Computed values

[PET-OMat-S (machine-learned potential)] rock salt ZrN, +3% biaxial strain in the (111) plane: volume = 12.5 Å³/atom; vs observed: unstrained ZrN (Fm-3m): volume = 11.99 Å³/atom (diffraction)
[SCAN+rVV10] cubic NaCaCdP (space group F-43m): volume = 22.7 Å³/atom
[DFT (PBEsol)] orthorhombic MgZn3Se3Te (space group Pmm2): volume = 24.6 Å³/atom
[r2SCAN meta-GGA] orthorhombic SrYSi2 (space group Amm2): volume = 24.5 Å³/atom
[PET-OMat-S (machine-learned potential)] rhombohedral MgSiSe3 (space group R-3): volume = 21.7 Å³/atom
[DFT (PBEsol)] monoclinic RbLiMgO2 (space group C2/m): volume = 13.8 Å³/atom
[DFT (PBEsol)] orthorhombic WNbRuNi (space group Pmmm): volume = 14.1 Å³/atom
[r2SCAN meta-GGA] FeCo2Ni5 (space group P2/m): volume = 10.7 Å³/atom
[r²SCAN+SOC] monoclinic CsAu2Cl2I (space group P21/m): volume = 31.8 Å³/atom
[MACE-MPA-0 (machine-learned potential)] Mo3V (space group Cmcm): volume = 15.2 Å³/atom
[SevenNet-l3i5 (machine-learned potential)] Ni5AuSn6 (space group R-3): volume = 18.4 Å³/atom
[r2SCAN meta-GGA] cubic ZrPt7 (space group Fm-3m): volume = 15.8 Å³/atom
[r2SCAN meta-GGA] rhombohedral SnGe2C (space group R3m): volume = 19.4 Å³/atom
[GFN1-xTB (tight binding)] orthorhombic AlB3N2As2 (space group Cmm2) (remark: doubtful: it relaxed to a cell whose proportions differ from the given one's by over 8%): volume = 10.8 Å³/atom
[r2SCAN meta-GGA] ZnSi3 (space group P-6m2): volume = 14.4 Å³/atom
[r2SCAN meta-GGA] cubic Pt7Cu (space group Fm-3m): volume = 14.9 Å³/atom; vs observed: volume = 14.77 Å³/atom (diffraction)
[CHGNet 0.3.0 (machine-learned potential)] tetragonal Zn2SeTe (space group P-4m2): volume = 26.6 Å³/atom
[vdW-DF-cx] YSH (space group P63/mmc), +2% biaxial strain in the (11-20) plane: volume = 15.2 Å³/atom
[r²SCAN+SOC] orthorhombic Ga4AlP4As (space group Imm2): volume = 20.8 Å³/atom
[r²SCAN-L] AgTeO (space group P1), -3% biaxial strain in the (001) plane: volume = 20.2 Å³/atom
[HSE06 hybrid DFT] monoclinic YScSeS (space group Cm): volume = 20.7 Å³/atom
[mBEEF] orthorhombic LaYRhGe (space group Amm2): volume = 23.8 Å³/atom
[HSE06 hybrid DFT] monoclinic BaSiSe3 (space group C2/m): volume = 29.3 Å³/atom
[SevenNet-l3i5+D3(BJ) (machine-learned potential)] In3GaAl2P4As2 (space group Cm): volume = 23.6 Å³/atom